DFT results

compound & symmetry & observed & theory & volume [Å³/atom] \\
\hline
Tl$_2$Cu$_2$SnS$_4$ & Ibam & volume 22.58 Å³/atom (175 K, diffraction) & PBE & 24 \\
La2Sb & I4/mmm & volume 32.32 Å³/atom (diffraction) & PET-OMAD-S (machine-learned potential) & 32 \\